Simulation summary

Task: estimate the r2SCAN meta-GGA result for rhombohedral ZnCN2 in #166 (remark: doubtful: two programs disagree under PBEsol).
Answer: mean κ_lat (T = 300 K) 5.265 W/(m K), lattice contribution to the thermal conductivity normal to the c axis at 300 K 4.256 W/(m K), c-axis lattice thermal conductivity at 300 K 7.283 W/(m K) and Tr(κL)/3 at 300 K with zero isotopic mass variance 5.299 W/(m K)

Task: estimate the HSE06 hybrid DFT result for rhombohedral Ti4N3 in #166.
Answer: calculated bandgap 0.00 eV

Task: estimate the r2SCAN meta-GGA result for tetragonal Ta4Nb7Mo in #139.
Answer: density of states within about 0.4 eV of the Fermi energy 1.247 states/eV per atom, highest Gamma-point phonon wavenumber of the calculated cell 216.6 cm⁻¹ and enthalpy of mixing ΔH_mix from the P4/mmm end members TaMo2 and TaNb2 1.458 meV atom⁻¹

Task: estimate the optB86b-vdW result for cubic Fr2PdH6 in #225 (at 4 GPa).
Answer: calculated bandgap 2.96 eV

Task: estimate the MACE-MPA-0 (machine-learned potential) result for YMn2Ga2C in P4/mmm (-3% uniaxial strain along [100], other dimensions held) (remark: without LO-TO splitting).
Answer: highest optical phonon frequency at Γ 544 cm⁻¹

Task: estimate the GFN1-xTB (tight binding) result for brookite TiO2 (+1.6% uniaxial strain along [001]).
Answer: elastic strain energy 1.441 meV atom⁻¹ and uniaxial stress (tension positive) 2.962 GPa

Task: estimate the HSE06+BSE result for tetragonal Al2B3N5 in #119 (at 4 GPa).
Answer: Eb^exc of the direct-exciton ground state 0.329 eV and refractive index at 589 nm including excitonic effects 2.103

Task: estimate the Stillinger-Weber (force field) result for Hg7Se5Te2 in R3m.
Answer: volume 29.7 Å³ per atom

Task: estimate the r2SCAN meta-GGA result for rhombohedral Nb2N in #166 (at 8 GPa).
Answer: volume 13.2 Å³ per atom

Q: What does HSE06 hybrid DFT give for MoPt2-type WPt2 (-2.25% uniaxial strain along [100])?
A: The volume is 14.9 Å³ per atom.

Task: estimate the MGGAC result for trigonal AlInW2O8 in #164 (remark: doubtful).
Answer: me* 2.24 m₀

Q: What does PBEsol+DMFT give for monoclinic NbWCN in #6?
A: The largest long-lived d-shell local moment in the paramagnetic state is 0.027 μB, the max. instantaneous d moment is 1.631 μB and the mass enhancement m*/m is 1.036.

Q: What does HSE12s give for rhombohedral Ga4AlN4Sb in #160?
A: The density of states within about 0.2 eV of the Fermi energy is 0.091 states/eV per atom.

Task: estimate the DFT (PBEsol) result for monoclinic Mg2BeS3 in #9.
Answer: volume 19.4 Å³ per atom

Q: What does HSE06 hybrid DFT give for orthorhombic Rh2CdHg3 in #65 (+3% uniaxial strain along [010], other dimensions held)?
A: The calculated bandgap is 0.00 eV.

Q: What does AM05 give for epsilon-TiO?
A: The density of states within about 0.4 eV of the Fermi energy is 0.286 states/eV per atom.

Task: estimate the DFT (PBEsol) result for cubic Ta6AlSn in #200.
Answer: density of states within about 0.2 eV of the Fermi energy 1.313 states/eV per atom

Task: estimate the r2SCAN+rVV10 result for trigonal LaCu2InO4 in #164 (+1.5% biaxial strain in the (0001) plane).
Answer: elastic strain energy 3.416 meV atom⁻¹ and average in-plane stress (σxx + σyy)/2 (tensile > 0) 2.268 GPa

Q: What does DFT (PBEsol) give for orthorhombic Zr2CdN in #63?
A: The density of states within about 0.2 eV of the Fermi energy is 0.535 states/eV per atom, the shear modulus (VRH average) is 76.10 GPa, the Young's modulus (Voigt–Reuss–Hill average) is 192.7 GPa, the Poisson's ratio νH in the Hill approximation is 0.266, the longitudinal sound velocity vl (polycrystalline) is 5.546 km s⁻¹ and the speed of sound (shear waves, polycrystal) is 3.132 km s⁻¹.

Q: What does SevenNet-l3i5 (machine-learned potential) give for Cd2AlNO2 in Cmc21?
A: The shear modulus (VRH average) is 39.71 GPa, the Young's modulus (Voigt–Reuss–Hill average) is 107.2 GPa, the Poisson's ratio νH in the Hill approximation is 0.349, the longitudinal sound velocity vl (polycrystalline) is 5.468 km s⁻¹, the speed of sound (shear waves, polycrystal) is 2.630 km s⁻¹ and the elastic-constant Debye temperature TD is 362.2 K.

Task: estimate the SG4 result for orthorhombic Cs2PdTe2 in #71 (remark: doubtful).
Answer: mean electronic dielectric constant ε∞ 7.554 and directionally averaged long-wavelength refractive index 2.748

Task: estimate the DD-RSH-CAM result for trigonal LiRuF6 in #149 (+2.4% biaxial strain in the (0001) plane).
Answer: calculated bandgap 7.83 eV

Task: estimate the DFT (PBEsol) result for trigonal Cs2KBr3 in #164.
Answer: bulk modulus K 13 GPa

Task: estimate the BEEF-vdW result for orthorhombic ZnP2 in #33 (remark: doubtful).
Answer: mh* (harmonic average over directions) 0.605 m₀
When ZnP2 (P21/c) is measured, the hole mass is 4.27 m_e (along a, exciton reflectivity and transmission spectra).